crystal; space group; measured; method; remark; result
α-GeSe; -; a = 10.818, b = 3.833, c = 4.388 Å (powder XRD, on the paper's own axes); LAK; -; "lattice parameter a 11.695 Å; unit-cell edge length b 3.809 Å; cell length c 4.973 Å"
CdCuO6Se2; P2_1/c; -; r2SCAN0; -; "lattice parameter a 7.459 Å; unit-cell edge length b 10.405 Å; cell length c 7.282 Å; angle β between lattice vectors a and c 94.16 deg"
P2S6Sn2; Pc; a = 6.523 Å (293 K, X-ray powder diffraction, on the paper's own axes); revPBE; it relaxed far from the starting structure; "lattice parameter a 6.814 Å; unit-cell edge length b 9.725 Å; cell length c 14.243 Å; angle β between lattice vectors a and c 124.70 deg"
CsCl-type CsI; -; a = 4.567 Å (CsCl type, powder, 300 K, X-ray diffraction); optB86b-vdW; -; lattice parameter a 4.527 Å
MAX-phase CGeTi2; -; a = 3.07, c = 12.93 Å (MAX phase); vdW-DF3-opt2; -; "lattice parameter a 3.074 Å; cell length c 12.894 Å"
KBH4; P42/nmc; a = 4.684, c = 6.571 Å (diffraction); hybrid DFT (HSE06); -; "lattice parameter a 4.724 Å; cell length c 6.625 Å"
marcasite-type OsP2; Pnnm; a = 5.084, b = 5.874, c = 2.904 Å (single crystal, 120 K, single-crystal X-ray diffraction, on the paper's own axes); hybrid DFT (HSE06); -; "lattice parameter a 5.085 Å; unit-cell edge length b 5.890 Å; cell length c 2.911 Å"
olivine LiMgO4P; -; a = 10.147, b = 5.909, c = 4.692 Å (diffraction, on the paper's own axes); r2SCAN+D3; -; "lattice parameter a 10.059 Å; unit-cell edge length b 5.857 Å; cell length c 4.655 Å"